First-principles data

* Ag2HgO2 in P43212: r²SCAN+rVV10 theoretical band gap 0.70 eV
* Hg4Bi5 in R-3m: r2SCAN meta-GGA theoretical band gap 0.00 eV
* bromine monofluoride (BrF) in Cmc21: HSE06 hybrid DFT theoretical band gap 2.75 eV
* Sr3N2Te in Pnma: HSE06 hybrid DFT theoretical band gap 0.56 eV
* AlSCl in Pca21: DD-RSH-CAM theoretical band gap 7.08 eV
* Li2CaPb in Fm-3m: HSE06 hybrid DFT theoretical band gap 0.00 eV
* Sillén-type BaBiO2Br in Cmcm: HSEsol theoretical band gap 4.18 eV
* La2SbO2 in Ibam: GGA-PBE theoretical band gap 0.42 eV [lab value: La2SbO2 (anti-ThCr2Si2 type tetragonal, I4/mmm): band gap = 0.17 eV (film, optical absorption)]
* HfLiON in I41md: PBE0 theoretical band gap 4.55 eV
* Dy2SiTe in I41/amd: r2SCAN meta-GGA (remark: 4f levels left out) theoretical band gap 0.00 eV
* SnRa2Cl6 in P31m: DD-r²SCANH with spin-orbit coupling theoretical band gap 5.61 eV
* LuHBr2 in R3m: HSE06 hybrid DFT theoretical band gap 4.64 eV
* RuTiP in Pnma, no spin: r2SCAN meta-GGA theoretical band gap 0.00 eV [lab value: RuTiP (P-62m): band gap = 0 eV (a metal, no gap)]
* Bi2BaLi4 in R-3m: HSEsol theoretical band gap 0.82 eV
* YCoAl2 in Cmcm: GGA-PBE theoretical band gap 0.00 eV
* Pb3Be3TeO14P2 in P321: DD-r²SCANH with spin-orbit coupling theoretical band gap 5.25 eV
* Co2FeP6 in P21/c: r2SCAN meta-GGA theoretical band gap 0.70 eV
* Co2Cs2O5 in Cmc21: r²SCAN+U theoretical band gap 1.60 eV
* BC2N in Pmm2: DD-r²SCANH theoretical band gap 3.24 eV [lab value: BC2N (phase not stated): band gap = 2.0 eV]
* rubidium hexafluoroantimonate (RbSbF6) in R-3: GW (G0W0 from r²SCAN) theoretical band gap 10.51 eV
* PtSr2Se in Fm-3m: HSE06 hybrid DFT theoretical band gap 1.36 eV
* AgCsO in Cmcm: HSE06 hybrid DFT theoretical band gap 2.54 eV
* Ba3PtS5 in P63/mcm: HSE06 hybrid DFT theoretical band gap 0.61 eV
* beryllium silicon nitride (BeSiN2) in P-3m1: r²SCAN+rVV10 theoretical band gap 4.19 eV
* AlNaS2 in R-3m: r²SCANh theoretical band gap 3.72 eV
* Pt2PdCs2Se4 in Fmmm: HSE06 hybrid DFT theoretical band gap 1.60 eV
* potassium hexafluoroantimonate (KSbF6) in Fm-3m: GGA-PBE theoretical band gap 5.25 eV
* MoMn2F7 in C2: r2SCAN meta-GGA theoretical band gap 2.39 eV
* AgK2BSe4 in P-1: GGA-PBE theoretical band gap 1.36 eV
* Al4Mn3YO12 in Im-3: r²SCAN+U theoretical band gap 2.98 eV
* BeCu2SiTe4 in P-42m: r2SCAN meta-GGA theoretical band gap 0.00 eV
* Be4Ni2Zr3 in C2/m: r2SCAN meta-GGA theoretical band gap 0.00 eV